* Ca2TiRh3 (#166), (11-20) in-plane biaxial strain of +2.4%: r2SCAN DOS near E_F (about ±0.2 eV) 0.804 states/eV per atom, strain energy E_s 12.14 meV atom⁻¹, ⟨σ_∥⟩ (tension positive) 4.453 GPa
* CrCu3 (I4/mmm): r2SCAN (remark: not the ground state) magnetization M 1.00 μB/atom
* HfScIr2 (#131), uniaxial strain ∥ [100]: +3.6%: r2SCAN (remark: doubtful: the cells may differ in a second way, such as a distortion that only some of them made, so their differences needn't come from the stated change) DOS near E_F (about ±0.4 eV) 0.517 states/eV per atom
* KHg2PSe4 (#23): WC computed lowest direct band-gap energy E_dir 0.485 eV
* AuAgF6 (#143): SevenNet-l3i5+D3(BJ) (machine-learned potential) (remark: doubtful: it relaxed to a cell whose proportions differ from the given one's by over 8%) K_0 20 GPa
* Ag3P11 (#8), at 3 gigapascals: PBEsol V/N 19.0 Å^3/atom; vs measured: Ag3P11 (Cm) at ambient pressure: volume 20.31 Å³/atom (diffraction)
* V2CoIrSi2 (#115), uniaxial strain ∥ [110]: +1%: PBEsol computed energy band gap 0.18 eV
* HT-TiPtGe (Pnma), -2.25% biaxial strain in the (001) plane, other dimensions held: r2SCAN average nearest-neighbour interatomic distance 2.485 Å, minimum first-shell coordination distance d_min of Pt 2.422 Å, maximum distance from Pt to its first-shell neighbors 3.056 Å
* Sn6SSeTe4 (#8): MACE-MPA-0 (machine-learned potential) V/N 35.6 Å^3/atom
* C2H16Ga9N (P21): rVV10 V/N 14.1 Å^3/atom
* LaF3 (#59): PBEsol (remark: doubtful) hole conductivity effective mass (directional harmonic mean) 2.094 m_e
* UAl3 (Pm-3m), +1.5% uniaxial strain along [001]: HSE06 (remark: not the ground state) DOS near E_F (about ±0.2 eV) 0.384 states/eV per atom, near-E_F spin polarization 1.45 %, maximum local spin moment 2.384 Bohr magnetons, strain energy E_s 2.136 meV atom⁻¹, uniaxial stress (tension positive) 2.252 GPa
* UBC (#63), (001) in-plane biaxial strain of +0.8%: r2SCAN V/N 11.9 Å^3/atom
* Cu2Sn2Te3 (#14): optB88-vdW (remark: doubtful: the average over energy may be far from the value at the Fermi level itself, and can even change the other way) DOS near E_F (about ±0.4 eV) 0.263 states/eV per atom
* B2 TiPd (Pm-3m), at 5 GPa: SCAN V/N 15.1 Å^3/atom; vs measured: TiPd (Pm-3m) at ambient pressure: volume 16.08 Å³/atom (diffraction)
* InS (Pnnm), -3% uniaxial strain along [100]: LDA computed energy band gap 1.37 eV; vs measured: unstrained InS (orthorhombic, Pnnm): band gap 1.9 eV
* Ti3ZrO (#221): MACE-MPA-0 (machine-learned potential) V/N 15.3 Å^3/atom
* La2NiCu (P4/mmm): HSE06 (remark: doubtful: it includes the strain energy of another functional's geometry) formation energy per atom -0.20 eV/atom
* WRu6Ti5 (#65): r2SCAN+D3(BJ) DOS near E_F (about ±0.4 eV) 0.644 states/eV per atom
* Ga5NSb4 (Imm2): PBEsol formation energy per atom -0.03 eV/atom
* BaSrPt2O6 (#156): mBEEF average electron effective mass 2.68 m_e
* K2Ge2Br4ICl (#6): SCAN (remark: doubtful) hole conductivity effective mass (directional harmonic mean) 1.428 m_e
* MnNi5 (#65): PBEsol DOS near E_F (about ±0.2 eV) 1.177 states/eV per atom, near-E_F spin polarization -20.23 %, maximum local spin moment 3.064 Bohr magnetons
* Ti4Nb4W4CoCu3 (#215): PBEsol V/N 15.1 Å^3/atom
* AuGaS2 (I-42d): HSE06 formation energy per atom -0.44 eV/atom
* SrIr3Ga2 (#191), sheared by +1.12% between the [1-100] and [11-20] axes: PBEsol strain energy E_s 0.570 meV atom⁻¹, shear stress σ_s 0.923 GPa
* Sr2Ni6Sn (#12), uniaxial strain ∥ [100]: -1%: r2SCAN maximum distance from Ni to its first-shell neighbors 2.972 Å, ⟨ε_⊥⟩ 0.307 %
* MgNbFeAl (#216): PBEsol formation energy per atom -0.09 eV/atom
* PtNi4 (#71): MACE-MPA-0 (machine-learned potential) K_0 216 GPa
* LiScHf2O6 (#146), in the unit cell of LiScPb2O6: HSE06 computed energy band gap 6.33 eV
* As2O5 (#194): HSE06+BSE binding energy of the first direct exciton 1.284 eV, energy of the first bright exciton 2.331 eV
* YZrPt2 (#123): r2SCAN formation energy per atom -1.16 eV/atom